RuAl1−xHfx (x = 0.5) (space group Pm-3m), random-alloy phase | DFT (r2SCAN) | mean atomic volume 15.1 Å3/atom
SrSnO3 (space group Imma) | DFT (r2SCAN) | mean atomic volume 13.3 Å3/atom; vs measured: SrSnO3 (Pnma): volume = 13.13 Å³/atom (diffraction)
HfZrN2 (space group P6_3/mmc) | DFT (r2SCAN) | mean atomic volume 11.9 Å3/atom
BaSrTi2O6 (space group P4/mmm) | DFT (r2SCAN) | mean atomic volume 12.3 Å3/atom
MoWB (space group I4/mcm), random-alloy phase | DFT (r2SCAN) (remark: The cell didn't keep the structure that is given, since the atoms of one kind of site moved 0.17 Å together, so its values are those of a distorted form) | mean atomic volume 12.2 Å3/atom
double perovskite Sr2CuTeO6 | DFT (r2SCAN) | mean atomic volume 12.6 Å3/atom; vs measured: volume = 12.49 Å³/atom (diffraction)
Nb3Te0.25Pt0.75 (space group Pm-3n), random-alloy phase | DFT (r2SCAN) | mean atomic volume 17.6 Å3/atom
Zn4V2O9 (space group P2_1) | DFT (r2SCAN) | mean atomic volume 12.0 Å3/atom; vs measured: volume = 12.17 Å³/atom (diffraction)